[MACE-MPA-0 (machine-learned potential)] ordered PbGe0.25Sn0.75 in Cm, No. 8 (remark: without LO-TO splitting): top optical phonon = 168 cm⁻¹
[SevenNet-l3i5 (machine-learned potential)] wurtzite ZnO in P6_3mc, No. 186, -1% uniaxial strain along [1-100] (remark: without LO-TO splitting): top optical phonon = 514 cm⁻¹ [lab value: unstrained ZnO (P63mc): highest zone-centre phonon = 551.7 cm⁻¹ (single crystal, 10 K, inelastic neutron scattering)]
[SevenNet-0 (machine-learned potential)] Al4P2AsSb in Pmm2, No. 25, +3% uniaxial strain along [001] (remark: without LO-TO splitting): top optical phonon = 382 cm⁻¹
[DFT (PBEsol)] Mg2SnSiO6 in Cm, No. 8 (remark: without LO-TO splitting): top optical phonon = 940 cm⁻¹